Computed values

At the HSE06+BSE level, monoclinic C2O4Si [C2/c, No. 15] shows a lowest direct exciton binding energy of 1.553 eV and a photon energy of the first optically allowed exciton resonance of 1.290 eV.
At the DFT-PBEsol level, rhombohedral AsSbY2 [R-3m, No. 166] shows a ΔH_f of -1.4 eV atom⁻¹.
According to rev-vdW-DF2, trigonal In2O5Zn2 [P-3m1, No. 164] has an elastic modulus C33 of 68.70 GPa and an elastic modulus C44 of 14.01 GPa.
At the DFT-PBEsol level, tetragonal Hf2InSc4Tl [P4/mmm, No. 123] (-0.75% (001) biaxial strain) shows a volume of 22 Å^3/atom.
At the DFT-r2SCAN level, GeSe [P63/mmc] (at 0.5 GPa) shows a N(E) within ~0.2 eV of E_F of 0.132 states/eV per atom.
According to DFT-r2SCAN, MnP-type NiSi [Pnma] (+6.75% shear strain between [001] and [010]) has an average nearest-neighbour interatomic distance of 2.265 Å, a shortest Ni–X distance (X in the first shell) of 2.265 Å and a longest Ni–X distance (X = first-shell neighbor) of 2.814 Å.
At the DFT-HSE06 level, Nb2O5 [C2/m] shows a volume of 18 Å^3/atom. Experiment gives Nb2O5 (C2/c) a volume of 11.91 Å³/atom (diffraction).
According to DFT-HSE06, monoclinic Cu2SSiTe3Zn [Pc, No. 7] has a crystal density of 5.365 g cm⁻³, an average nearest-neighbour interatomic distance of 2.377 Å, a cell length a of 6.805 Å, a b lattice parameter of 7.128 Å, a unit-cell parameter c of 10.53 Å and a β (conventional cell) of 129.6 degrees.
At the rSCAN level, triclinic AlAu2GaSSe3 [P1, No. 1] (remark: doubtful: it includes the strain energy of another functional's geometry) shows a ΔH_f of -0.6 eV atom⁻¹.
According to DFT-PBEsol, MoAl5 [R-3c] has a ΔH_f of -0.2 eV atom⁻¹.
According to DFT-HSE06, monoclinic Re5Sc [C2/m, No. 12] has a N(E) within ~0.2 eV of E_F of 0.589 states/eV per atom.
At the WC level, tetragonal Cu2Sc3Zn [P4/mmm, No. 123] shows a calculated band gap of 0.0 eV.
At the N12-SX level, CsCl-type magnesia shows a calculated E_g^dir of 5.711 eV. In the lab, MgO (Fm-3m) shows a band gap of 7.8 eV.
According to DFT-r2SCAN, tetragonal AlNbZn2 [P4/mmm, No. 123] has a N(E) within ~0.2 eV of E_F of 0.215 states/eV per atom, a mean Fermi velocity ⟨v_F⟩ of 7.137 10⁵ m/s, a polycrystalline shear modulus in the Voigt-Reuss-Hill approximation of 91.81 GPa, a Hill-averaged Young's modulus of 224.9 GPa, an elastic modulus C11 of 250.5 GPa and an elastic modulus C12 of 80.52 GPa.
According to PET-OMAD-S (machine-learned potential), cubic Sb2W [Pa-3, No. 205] has an energy relative to the Pnnm phase of 460.1 meV per atom.
According to DFT-r2SCAN, Cr2Br7Cl [Cm] has a calculated band gap of 0.6 eV.
At the DFT-r2SCAN level, tetragonal Ta5W3 [P4/mmm, No. 123] (-2.4% uniaxial strain parallel to [001]) shows an average transverse strain of 0.908 %.
According to sX-LDA, tetragonal F8InNa5 [I-4, No. 82] has a calculated band gap of 6.9 eV.
At the DFT-r2SCAN level, orthorhombic Au4GaY [Cmmm, No. 65] shows a volume of 20 Å^3/atom.
At the WC level, Mn3Ge [Pm-3m] shows a volume of 12 Å^3/atom.
At the DFT-r2SCAN level, rhombohedral AsKLiTl [R3m, No. 160] shows a volume of 28 Å^3/atom.
According to MACE-MPA-0 (machine-learned potential), Ti4ZnCd [Pmmn] has a K_0 of 102 GPa.
At the DFT-PBEsol level, tetragonal CaIn2Te4 [I422, No. 97] (-1.5% (001) biaxial strain) shows an effective mass of electrons of 0.20 mₑ.
At the DFT-HSE06 level, rhombohedral N2Ni3Y3Zn2 [R-3m, No. 166] shows a calculated band gap of 0.0 eV.